- InAl2P3 (indium aluminum phosphide) in Pmm2, #25, -1.2% biaxial strain in the (010) plane: PBE calculated minimum vertical band gap 1.463 eV
- SiO2 (silicon(IV) oxide) in P212121, #19, -0.75% biaxial strain in the (100) plane: PBE calculated minimum vertical band gap 5.567 eV [lab value: unstrained SiO2 (P42/mnm): optical gap = 8.75 eV (single crystal, 290 K, optical absorption threshold)]
- PbI2 (plumbous iodide), atomically thin sheet: HSE06@PBE calculated minimum vertical band gap 3.564 eV
- Ga3AlO6 (gallium aluminum oxide) in Cm, #8, -1.5% biaxial strain in the (001) plane: PBEsol calculated minimum vertical band gap 2.843 eV [lab value: Al0.5Ga1.5O3 (alloy, monoclinic beta, C2/m): band gap = 5.15 eV (film, XPS energy loss onset)]
- Ge2HfSiN4O2 in P1, +1% uniaxial strain along [010]: GW (G0W0@PBE) calculated minimum vertical band gap 4.572 eV
- C4Si3Sn in P-43m, #215, -1.2% uniaxial strain along [111]: GW (G0W0@PBE) calculated minimum vertical band gap 2.439 eV
- In2GaAlN4 (indium gallium aluminum nitride) in P3m1, #156: HSEsol calculated minimum vertical band gap 1.349 eV
- K2Zn6O7 (potassium zinc oxide) in P42/mnm, #136, -1.6% biaxial strain in the (001) plane: HSE06@PBE calculated minimum vertical band gap 2.630 eV
- BaSrZr2O6 (barium strontium zirconium oxide) in P4/mmm, #123, at 8 GPa: PBE calculated minimum vertical band gap 3.549 eV
- GeO2Zn in P4/nmm, #129: LDA calculated minimum vertical band gap 1.560 eV
- GaAl3S6 (gallium aluminum sulfide) in R-3, #148: HSE06@PBE calculated minimum vertical band gap 2.300 eV
- Sb2SeTe2, sheet, -3% biaxial strain in its plane: LAK calculated minimum vertical band gap 0.968 eV
- O6PbSnSrTi in I-4, #82, +1.5% biaxial strain in the (100) plane: HSE06 calculated minimum vertical band gap 4.251 eV
- GeSiN2O in Cc, -1% uniaxial strain along [010]: HSE06@PBE calculated minimum vertical band gap 5.457 eV
- cubic perovskite barium zirconium oxide, +2.4% uniaxial strain along [001]: PBE0@PBE calculated minimum vertical band gap 5.922 eV [lab value: unstrained BaZrO3 (cubic perovskite, Pm-3m): smallest direct gap = 5.3 eV (Gamma-Gamma)]
- Na3TaNb2O9 in Cmmm: LDA calculated minimum vertical band gap 1.920 eV
- Na4LiH5 in I4/mmm: PBEsol calculated minimum vertical band gap 3.691 eV
- Ba2HfZrO6 in Fm-3m: PBEsol calculated minimum vertical band gap 3.281 eV
- CdZnSnO4 (cadmium zinc tin oxide) in Pmma, #51: HSE06@PBE calculated minimum vertical band gap 1.957 eV
- O8Si3Sn in P1, #1: PBE0@PBE calculated minimum vertical band gap 6.530 eV
- CsCl-type caesium iodide: GW (G0W0@LDA) calculated minimum vertical band gap 5.589 eV [lab value: band gap = 6.1 eV (300 K, Tl-activated scintillator)]
- zinc-blende gallium mononitride, +1% biaxial strain in the (110) plane: HSE06@PBE calculated minimum vertical band gap 2.840 eV [lab value: unstrained GaN (zincblende, F-43m): band gap = 3.3 eV (0 K, direct)]
- Ba2LaTaO6 in R-3, at 16 GPa: PBE0@PBE calculated minimum vertical band gap 6.399 eV
- YB3O6 (yttrium metaborate) in Ibam, #72: HSE06@PBE calculated minimum vertical band gap 7.299 eV